DFT results

Task: estimate the r²SCAN result for La2Ag2O5 [C2/m] (P = 2 GPa) (remark: without LO-TO splitting).
Answer: maximum zone-center phonon frequency (no LO-TO splitting) 560 cm-1

Task: estimate the PBEsol result for MgCd2Zn2O5 [R3m] (+1% biaxial strain in the (10-10) plane) (remark: without LO-TO splitting).
Answer: maximum zone-center phonon frequency (no LO-TO splitting) 595 cm-1

Q: What does LDA give for KHSe [I4mm]?
A: The volume is 25.0 Å³ per atom.

Task: estimate the HSE06 result for Ni2Ga2Al [P-3m1].
Answer: density of states within about 0.2 eV of the Fermi energy 0.212 states/eV per atom

Q: What does PBEsol give for Sr2IrSnN2 [Pmmm]?
A: The bulk modulus is 87 GPa.

Q: What does HSE06 give for SrGeO3 [Pm-3m]?
A: The calculated Eg^dir is 2.805 eV.
Experimentally, it has a smallest direct gap of 3.5 eV (cubic perovskite).

Task: estimate the PBEsol result for ordered Mg0.5Zn0.5S0.75Se0.25 [Pm].
Answer: frequency of the lowest Γ-point optical mode (negative values denote imaginary frequencies) 62.58 cm-1, ε∞ (isotropic average) 5.256 and n∞ (orientational average) 2.293

Task: estimate the HSE06 result for CaCuNiP2 [I-4m2].
Answer: volume 14.7 Å³ per atom

Task: estimate the r²SCAN result for TaNbCo3Cu [R3m] ((0001) plane strained biaxially by +1.5%).
Answer: volume 12.9 Å³ per atom

Q: What does HSE06 give for In2ZnSnN4 [Pm]?
A: The calculated Eg^dir is 0.609 eV.

Task: estimate the HSE06 result for SrYPtGa [Amm2] (on the lattice of CaYPtGa).
Answer: density of states within about 0.2 eV of the Fermi energy 0.613 states/eV per atom and Fermi velocity averaged over the Fermi surface 3.732 10⁵ m/s

Task: estimate the r²SCAN result for NbMnRuIr [F-43m] (+0.5% biaxial strain in the (111) plane).
Answer: volume 15.1 Å³ per atom

Task: estimate the PET-OMAD-S (machine-learned potential) result for Cd3Pt4In [I4/mmm].
Answer: ΔEf -0.36 eV atom⁻¹

Q: What does PBEsol+SOC give for Cu3V2O8 [P-1]?
A: The largest on-site spin moment is 0.567 Bohr magnetons and the largest magnitude of the atomic orbital moment μL is 0.078 Bohr magnetons.

Task: estimate the optB88-vdW result for TaPt3 [P4/mmm].
Answer: density of states within about 0.2 eV of the Fermi energy 0.804 states/eV per atom and Fermi velocity averaged over the Fermi surface 5.308 10⁵ m/s

Q: What does PET-OMat-S (machine-learned potential) give for rhombohedral Al4C3 (uniaxial strain ∥ [1-100]: -1.5%, transverse dimensions constant)?
A: The E_strain is 2.663 meV atom⁻¹ and the uniaxial stress (+ tensile, − compressive) is -4.940 GPa.

Task: estimate the LDA result for wurtzite ZnTe [P63mc] (+1.5% uniaxial strain along [11-20], other dimensions held).
Answer: calculated energy gap 1.28 eV
Measurements on ZnTe (P63mc) find a band gap of 2.3 eV (nanostructure, micro-photoluminescence of single nanowires at room temperature).

Task: estimate the HSE06 result for Sr4PbTeSe4 [I4/m] (remark: doubtful: it includes the strain energy of another functional's geometry).
Answer: E_mix (ref. Sr4PbSe5 and Sr4PbTe5, both I4/m) 5.906 meV atom⁻¹

Q: What does HSE06 give for ordered CdSe0.25Te0.75 [Pm] ((001) plane strained biaxially by -1.5%)?
A: The volume is 33.2 Å³ per atom.

Q: What does r²SCAN give for ordered In0.5Al0.5Se [C2/c]?
A: The volume is 27.4 Å³ per atom.

Task: estimate the MACE-MPA-0 (machine-learned potential) result for AgLaYAl [F-43m].
Answer: bulk modulus 54 GPa

Q: What does SG4 give for Rb2SeBr4 [I4/mmm] ((110) plane strained biaxially by +2%)?
A: The calculated Eg^dir is 1.976 eV.

Q: What does r²SCAN give for TaNi3 [P63/mmc]?
A: The ΔEf is -0.32 eV atom⁻¹.

Task: estimate the HSE06 result for CuAu-ordered CuAlSe2.
Answer: calculated energy gap 1.92 eV
In the lab, CuAlSe2 (I-42d) shows a band gap of 2.7 eV.

Q: What does r²SCAN give for Au3SbSeTe3 [R3m]?
A: The ΔEf is 0.06 eV atom⁻¹.

Q: What does r2SCAN+rVV10 give for YCo2Ni2Sn [Cmmm]?
A: The volume is 15.4 Å³ per atom.

Task: estimate the r2SCAN-L result for ordered SnS0.4Se0.2Te0.4 [C2/m].
Answer: calculated energy gap 0.00 eV

Q: What does r²SCAN give for YSc4InN6 [P-3m1]?
A: The me* is 0.37 m₀.

Task: estimate the HSE06 result for NiHf [P21/m].
Answer: density of states within about 0.2 eV of the Fermi energy 0.445 states/eV per atom and Fermi velocity averaged over the Fermi surface 3.774 10⁵ m/s

Q: What does RPA@r2SCAN give for ZnMoN2 [P63mc] (remark: doubtful: it includes the strain energy of another functional's geometry)?
A: The ΔEf is -0.32 eV atom⁻¹.

Q: What does MACE-MPA-0 (machine-learned potential) give for Pb3Cd2S3Te2 [R3m]?
A: The bulk modulus is 48 GPa.

Q: What does PBEsol give for ordered PbS0.6Se0.4 [R-3m] (uniaxial strain ∥ [0001]: -4.5%, transverse dimensions constant) (remark: without LO-TO splitting)?
A: The maximum zone-center phonon frequency (no LO-TO splitting) is 237 cm-1.